We ran r2SCAN meta-GGA on Sr3Rh2O7 (space group Ccce) and found that its ΔEf is -2.07 eV atom⁻¹.
We ran HSE06 hybrid DFT on LaY3O6 (space group Ia-3) and found that its theoretical lowest direct bandgap is 5.56 eV, its theoretical density is 5.32 g/cc and its E_hull (compound itself excluded from the hull) is 26 meV/atom.
When the point defect V_{In}× in Nd2Rh4In3 (space group Cmce) (In-rich regime) is calculated with r2SCAN meta-GGA, the formation energy is 2.26 eV.
We ran r2SCAN meta-GGA on Ho2GaSe (space group Cmcm) and found that its G-modulus is 53 GPa and its tensile modulus is 130 GPa.
When the (0001) surface of Cr5Ga (space group P-3m1) (slab: large) is calculated with r2SCAN meta-GGA, the H adsorption energy (r2SCAN) is -0.23 eV, the r2SCAN-calculated adsorption energy E_ads for OH is -1.294 eV and the difference in adsorption energy (H minus OH) at the r2SCAN level is 1.07 eV.
When C6H12O8·H2O (space group C2/c) is calculated with r2SCAN+rVV10, the ΔEf is -0.41 eV atom⁻¹.
When Mg2CdO3 (space group P-3m1) is calculated with HSE06 hybrid DFT, the theoretical lowest direct bandgap is 3.83 eV and the bandgap calculated with spin–orbit coupling (SOC) is 3.65 eV.
We ran r2SCAN meta-GGA on Ba4ZrRu3O12 (space group R-3m) and found that its G-modulus is 45 GPa and its tensile modulus is 122 GPa.
We ran r2SCAN+rVV10 on Na15Ba12MoAs16 (space group Cm) and found that its ΔEf is -0.93 eV atom⁻¹.
We ran r2SCAN+rVV10 on RbKZnI4 (space group P21/m) and found that its volume per atom is 41.3 Å^3/atom.
When Lu7ZrW8O32 (space group P1) is calculated with r2SCAN+U, the theoretical density is 9.77 g/cc and the E_hull (compound itself excluded from the hull) is 23 meV/atom.
When TiSn7O16 (space group R-3) is calculated with r2SCANh, the ΔEf is -1.93 eV atom⁻¹.
We ran r2SCAN meta-GGA on MnFe2Ge3 (space group Cmmm) and found that its volume per atom is 14.7 Å^3/atom.
When Zn2SbI (space group I-42d) is calculated with r2SCAN+rVV10, the net spin moment is 0.00 μ_B/atom.
When Hf2Sb2H (space group P-4m2) is calculated with r2SCAN meta-GGA, the theoretical density is 10.49 g/cc, the E_hull (compound itself excluded from the hull) is 109 meV/atom, the cohesive energy is 4.53 eV atom⁻¹ and the N(EF) is 0.25 per eV per atom.
We ran RPBE on the (0001) hexagonal close-packed zirconium surface (slab: large) and found that its hydrogen adsorption energy calculated with the RPBE functional is -0.97 eV, its chlorine adsorption energy calculated with the RPBE functional is -2.48 eV and its difference in energy of adsorption (H minus Cl) at the GGA-RPBE level is 1.52 eV.
When Hf4Re3Al (space group Pmmm) is calculated with r2SCAN meta-GGA, the ΔEf is -0.41 eV atom⁻¹.
We ran r2SCAN meta-GGA on the (331) Co2TaAl surface (space group Fm-3m) and found that its work function is 4.50 eV.
We ran r2SCAN meta-GGA on ZrFeCo (space group Imma) and found that its G-modulus is 68 GPa and its tensile modulus is 176 GPa.
We ran RPA, on RPBE's structures on the (0001) LiSr2Rh surface (space group R3m) and found that its RPA adsorption energy of CO is -1.22 eV.
When the (100) Y5Te4Se surface (space group I4/m) is calculated with r2SCAN+rVV10, the surface energy is 0.75 J m-2.
When Tl4Mo5O17 (space group P-1) is calculated with r2SCAN meta-GGA, the volume per atom is 16.4 Å^3/atom. Experiment gives it a volume of 16.20 Å³/atom (diffraction).
We ran r2SCAN meta-GGA on the point defect V_{O}× in ZnNi4O5 (space group C2/m) and found that its change in total cell magnetization due to one vacancy is 0.00 μ_B.
When Ni2NbBO6 (space group Pnma) is calculated with HSE06 hybrid DFT, the theoretical band gap is 4.51 eV.